With r2SCAN, we obtain for orthorhombic LaY2O4 [Cmcm, #63] (+1.5% (001) biaxial strain) an a of 3.408 Å, a lattice parameter b of 11.38 Å, a unit cell dimension c of 10.88 Å, a crystallographic density Dx of 5.993 g cm⁻³, an average nearest-neighbor distance of 2.303 Å and a shortest O–neighbor distance in the first coordination shell of 2.234 Å.
With r2SCAN, we obtain for orthorhombic CaCoIn [Pnma, #62] an a of 7.213 Å, a lattice parameter b of 4.307 Å, a unit cell dimension c of 7.978 Å, a crystallographic density Dx of 5.731 g cm⁻³, an average nearest-neighbor distance of 2.776 Å and a shortest Ca–neighbor distance in the first coordination shell of 3.014 Å.
Calculations on Ga2AlAs3 [Cmc21] (-0.5% uniaxial strain along [100]) with HSE06 yield an a of 3.985 Å, a lattice parameter b of 20.82 Å, a unit cell dimension c of 6.592 Å, a crystallographic density Dx of 4.751 g cm⁻³, an average nearest-neighbor distance of 2.450 Å and a shortest As–neighbor distance in the first coordination shell of 2.447 Å.
With r²SCAN+D3(BJ), we obtain for triclinic C28H30O2S2 [P-1, #2] an a of 4.984 Å, a lattice parameter b of 7.755 Å, a unit cell dimension c of 15.22 Å, a crystallographic density Dx of 1.340 g cm⁻³, an average nearest-neighbor distance of 1.167 Å and a shortest C–neighbor distance in the first coordination shell of 1.082 Å. As measured, it has a = 5.118, b = 7.873, c = 15.815 Å (single crystal, 293 K, single-crystal X-ray diffraction, on the paper's own axes).